* WSiC<sub>2</sub> (space group I-42d, #122): DFT-PBEsol (remark: without LO-TO splitting) top optical phonon 710 cm-1
* NaH<sub>4</sub>N<sub>3</sub>C<sub>3</sub>O<sub>4</sub> (space group P-1, #2), uniaxial strain ∥ [001]: +1%: PBE+D3(BJ) volume 9.9 Å³/atom; vs experiment: unstrained NaH4N3C3O4 (P-1): volume 9.97 Å³/atom (296 K, diffraction)
* rhombohedral LN (space group R3c, #161), under biaxial strain of +1.5% in the (0001) plane: DFT-PBE computed band gap 3.51 eV; vs experiment: unstrained LiNbO3 (R3c): optical gap 3.8 eV (single crystal, onset of fundamental absorption, approximate)
* ScPb<sub>2</sub>TaO<sub>6</sub> (space group Pmm2, #25): DFT-PBEsol lowest optical phonon at the zone centre (negative if imaginary) -79.95 cm⁻¹
* PtCoNi2Si4 (space group Pm): vdW-DF2 density of states within about 0.2 eV of the Fermi level 0.324 states/eV per atom
* NiAs-type titanium monotelluride: rVV10 (remark: doubtful: it includes the strain energy of another functional's geometry) energy of formation -0.44 eV/atom
* NaCl-type mercuric telluride: PET-OMat-S (machine-learned potential) shear modulus (Hill average) 18.84 GPa, Young's modulus (Hill average) 50.37 GPa, elastic constant C11 84.95 GPa, elastic constant C12 34.74 GPa, elastic constant C44 15.52 GPa, Poisson's ratio (Hill average) 0.337; vs experiment: HgTe (F-43m): shear modulus 14.7 GPa, Young's modulus 39.4 GPa (290 K, Hill average from single-crystal stiffnesses), Poisson's ratio 0.344 (isotropic average of measured elastic constants)
* ScBiO<sub>2</sub>S (space group I4mm, #107): DFT-PBE energy of formation -1.88 eV/atom
* 4H-silicon carbide, P = 10 GPa: DFT-PBE change in volume -4.226 %
* Mo5B6 (space group Cmmm): DFT-PBEsol volume 9.7 Å³/atom
* Ta<sub>2</sub>NbW<sub>2</sub>C<sub>5</sub> (space group C2/m, #12): DFT (LDA) density of states within about 0.2 eV of the Fermi level 0.411 states/eV per atom
* Sn<sub>2</sub>HfZrO<sub>6</sub> (space group P4/mmm, #123): DFT-PBEsol (remark: doubtful) hole mass (harmonic mean over directions) 0.374 m_e
* Sc<sub>2</sub>GaN<sub>3</sub> (space group P-6m2, #187): DFT-r2SCAN elastic Debye temperature 593.4 K
* Nb4SbAsN2 (space group Pc): PET-OMat-S (machine-learned potential) volume 16.0 Å³/atom
* HgPbSSe (space group P3m1, #156): HSE03 computed band gap 0.86 eV
* MgHgZnS<sub>3</sub> (space group P3m1, #156), under biaxial strain of -2.4% in the (0001) plane: GW (G0W0 from PBE) computed band gap 1.58 eV
* Cu<sub>4</sub>Zn<sub>4</sub>AsP<sub>3</sub> (space group P-43m, #215), +3% (001) biaxial strain, out-of-plane dimension fixed: DFT-PBE (remark: doubtful) shortest distance from Cu to its first shell of neighbours 2.471 Å
* barium iron tantalate (space group P4/mmm, #123): DFT-PBE volume 13.9 Å³/atom
* Hf<sub>3</sub>ZrSe<sub>8</sub> (space group Amm2, #38), under biaxial strain of -1% in the (001) plane: DFT-PBEsol lattice constant a 4.525 Å, lattice constant b 9.026 Å, lattice constant c 13.35 Å, density 7.665 g/cm³, mean distance to the nearest neighbour 2.638 Å, shortest distance from Se to its first shell of neighbours 2.632 Å
* SnSi<sub>3</sub>C<sub>2</sub>Ge<sub>2</sub> (space group Pm, #6), P = 15 GPa: GFN1-xTB (tight binding) (remark: doubtful: it relaxed to a cell whose proportions differ from the given one's by over 8%) density of states within about 0.2 eV of the Fermi level 0.195 states/eV per atom
* Li<sub>2</sub>AuAgCd<sub>4</sub> (space group R3m, #160): rSCAN volume 18.3 Å³/atom
* tetragonal ZrOS (space group P4/nmm), +1% uniaxial strain along [110]: GW (G0W0 from PBE) computed band gap 1.56 eV
* InY<sub>6</sub>Li (space group P-6m2, #187): vdW-DF2 elastic constant C33 63.70 GPa, elastic constant C44 18.09 GPa
* low cristobalite (silicon dioxide), uniaxial strain ∥ [110]: -1%: non-SCC DFTB (tight binding) volume 13.4 Å³/atom; vs experiment: unstrained SiO2 (P41212): volume 14.36 Å³/atom (301 K, diffraction)